Calculated properties

Q: What does SevenNet-l3i5 (machine-learned potential) give for monoclinic hafnium oxide (at 12 GPa)?
A: The mean atomic volume is 11 Å³ per atom.
When HfO2 (P21/c) at ambient pressure is measured, the volume is 11.53 Å³/atom (diffraction).

Q: What does DFT-r2SCAN give for 4H-gold [P6₃/mmc]?
A: The mean atomic volume is 18 Å³ per atom.
In experiments on Au (Fm-3m), the volume is 16.88 Å³/atom (293 K, diffraction).

Task: estimate the PBE+D3(BJ) result for S4 Se2 Ti2 V1 [P3m1] (-3% biaxial strain in the (0001) plane).
Answer: mean atomic volume 18 Å³ per atom

Q: What does PET-MAD-S 1.6 (machine-learned potential) give for Pb3Si3N8 [R3]?
A: The mean atomic volume is 13 Å³ per atom.

Task: estimate the DFT-PBE result for Ca1 Cd1 Sn2 [P4/mmm] (+1.2% biaxial strain in the (001) plane).
Answer: mean atomic volume 27 Å³ per atom

Task: estimate the PBE+U result for Cd1 Se3 Te3 Zn5 [P3m1].
Answer: mean atomic volume 27 Å³ per atom

Q: What does MACE-MPA-0 (machine-learned potential) give for Al1 Ga3 In2 N6 [Cm] (-0.75% biaxial strain in the (100) plane)?
A: The mean atomic volume is 13 Å³ per atom.

Task: estimate the SevenNet-0 (machine-learned potential) result for Al1 Mn2 Nb1 [Fm-3m] (+0.5% biaxial strain in the (001) plane).
Answer: mean atomic volume 14 Å³ per atom

Task: estimate the DFT-PBE result for zinc aluminate spinel [Fd-3m] (-1.6% biaxial strain in the (001) plane).
Answer: mean atomic volume 10 Å³ per atom
In the lab, unstrained ZnAl2O4 (Fd-3m) shows a volume of 9.44 Å³/atom (diffraction).

Task: estimate the RPBE result for BaMgAsCl [P4/nmm].
Answer: mean atomic volume 31 Å³ per atom

Q: What does PET-OMat-S (machine-learned potential) give for Ta2 Te1 [P-3m1]?
A: The mean atomic volume is 20 Å³ per atom.

Q: What does PET-OMat-S (machine-learned potential) give for Ga1 O3 Sc1 [C2/m] (+1.2% biaxial strain in the (010) plane)?
A: The mean atomic volume is 12 Å³ per atom.